First-principles data

Crystal, Symmetry, System, lab value, Theory, Result
bismuth sulfoiodide (BiSI), No. 11, -, "BiSI (Pnma): band gap 1.5 eV (powder, room-temperature diffuse reflectance)", optB88-vdW, theoretical band gap E_g 1.43 eV
Y2Mn2Ga, Cmmm, -, -, PBEsol, θ_D from the mean sound velocity 288.4 K
tungsten dichloride dioxide (WO₂Cl₂), No. 26, -2% isotropic strain within the (100) plane, -, r²SCAN+rVV10, ΔE vs. the undeformed cell 10.31 meV atom⁻¹; average in-plane stress (tensile positive) -3.844 GPa
ordered CaCuSb₀.₂₅As₀.₇₅, No. 107, at 20 gigapascals, -, r2SCAN, theoretical band gap E_g 0.00 eV